PBEsol predicts that Ga5Al3P4As4 (Cm) (remark: doubtful) has an average electron effective mass of 0.35 m₀.

MACE-MPA-0 (machine-learned potential) gives BaMnPAs (#139) (pressurized to 0.5 GPa) a V/N of 22 Å³ per atom.

PBEsol+D3(BJ) predicts that Na2CO3 (#12) (+0.75% biaxial strain parallel to (001)) has a V/N of 11 Å³ per atom. As measured, unstrained Na2CO3 (C2/m) has a volume of 11.56 Å³/atom (295 K, diffraction).

PBE predicts that TiGe2O6 (#5) (-3% biaxial strain parallel to (010)) has a longest Ge–neighbour distance in the first coordination sphere of 1.773 angstrom and a strain along the (010) plane normal of 1.325 %.

LDA predicts that ordered W0.5Mo0.5 (#10) ((001)-plane biaxial strain: +3%, cell clamped out of plane) has an electronic DOS in a window of about ±0.2 eV centered on the Fermi energy of 0.557 states/eV per atom.

PBEsol gives intermetallic PtNiCu2 (#166) a calculated bandgap energy of 0.0 eV.

PET-OMat-S (machine-learned potential) predicts that CuAu-ordered In0.5Ga0.5Sb (uniaxially strained by +2% along [110], zero transverse strain) has a softest optical mode frequency at q = 0 (negative if unstable) of 41.52 cm⁻¹.

LDA predicts that the zirconium vanadium silicide ZrVSi2 (#47) has a V/N of 15 Å³ per atom.

r²SCAN gives PdTe (P42/m) a calculated bandgap energy of 0.0 eV. Experimentally, PdTe (P63/mmc) has a band gap of 0 eV (a metal, no gap).

LDA gives the yttrium scandium indium nitride YScInN3 (#44) (remark: doubtful) a hole effective mass (harmonic mean over directions) of 0.614 m₀.

PBE predicts that ordered ZnS0.5Se0.5 (#160) (pressurized to 1 GPa) has a V/N of 21 Å³ per atom.

PBEsol predicts that the indium aluminum nitride In2AlN3 (#156) has a formation energy per atom of -0.4 eV per atom.

PET-OMat-S (machine-learned potential) predicts that intermetallic RhPt2Ni (#156) (remark: without LO-TO splitting) has a top zone-centre optical mode of 249 cm⁻¹.

PET-OMat-S (machine-learned potential) predicts that intermetallic Cs4PtPd (#166) has a softest optical mode frequency at q = 0 (negative if unstable) of 23.95 cm⁻¹.

PBE gives the iron iridium nickel germanide FeIr2Ni4Ge (#123) (-1% biaxial strain parallel to (100)) an electronic DOS in a window of about ±0.2 eV centered on the Fermi energy of 0.819 states/eV per atom, a spin polarization near the Fermi level of -17.60 %, a highest spin moment of any atom of 2.850 μ_B, an energy relative to the unstrained structure of 3.253 meV atom⁻¹ and an average of the two in-plane principal stresses (tension taken as positive) of -4.168 GPa.

MACE-MPA-0 (machine-learned potential) predicts that the zirconium niobium germanide ZrNbGe2 (#71) has a formation energy per atom of -0.4 eV per atom.